DFT results

Formula, Space group, Case, expt., Functional, Remark, Result
C14H20CuF12N2O2, "P2/c, monoclinic", -, "volume = 10.31 Å³/atom (295 K, diffraction)", r2SCAN+D3(BJ), -, volume 9.5 A^3/atom
iron cobalt oxide (FeCoO4), "Imm2, orthorhombic", -, -, HSE06, doubtful, calculated band gap 0.88 eV
ordered In0.5Ga0.5Se, "P42/m, tetragonal", -, -, HSE06, -, calculated lowest direct bandgap 2.447 eV; median optical transition energy 5.310 eV
fergusonite lutetium niobate, -, under biaxial strain of +1.5% in the (001) plane, -, PBEsol, -, calculated band gap 3.71 eV
C18H19F2FeN6O3S2, Cc, -, -, rVV10, -, Poisson's ratio (Voigt–Reuss–Hill average) 0.344
NaLiCrO4, I-4, -, -, DD-RSH-CAM, -, calculated band gap 7.45 eV
CdMgSTe, I-4m2, at 2 GPa, -, HSE06, "doubtful: the average over energy may be far from the value at the Fermi level itself, and can even change the other way", "near-Fermi-level density of states (DOS, window half-width ≈ 0.2 eV) 0.025 states/eV per atom"
strontium cobalt nitride (Sr3CoN3), "Cmcm, orthorhombic", -, -, r2SCAN, -, magnetic moment 0.00 μ_B/atom
C6H16Cu2N2O12, "P-1, triclinic", -, -, EV93, -, calculated band gap 0.48 eV
barium zirconium nitride (BaZrN2), "P4/nmm, tetragonal", -, -, PBEsol, -, electron effective mass 0.26 mₑ
Ba6MoWO12, R-3, +1% biaxial strain in the (10-10) plane, -, r2SCAN, -, volume 18.6 A^3/atom
intermetallic LuPdSn2, "P4/nmm, tetragonal", -, -, r2SCAN, -, "near-Fermi-level density of states (DOS, window half-width ≈ 0.2 eV) 0.478 states/eV per atom"
ordered In0.5Ga0.375Al0.125As, "P-4m2, tetragonal", in the In4Ga3AlSb8 lattice, -, PBEsol, -, reflectance at 589 nm 41.06 %; 589 nm refractive index 3.257; Im(ñ) at 193 nm 1.945
magnesium mercury zinc telluride (Mg2Hg3Zn2Te7), "R3m, rhombohedral", under biaxial strain of -1.5% in the (10-10) plane, -, SevenNet-0+D3(BJ) (machine-learned potential), -, volume 32.0 A^3/atom
intermetallic LiMgCu12Al2, "Imm2, orthorhombic", -, -, PET-OMat-S (machine-learned potential), -, volume 12.5 A^3/atom
potassium oxide, "R-3m, rhombohedral", -, -, PBEsol, -, elastic constant C11 32.04 GPa; elastic constant C12 7.87 GPa; elastic constant C13 1.66 GPa; elastic constant C33 2.68 GPa; elastic constant C44 -0.04 GPa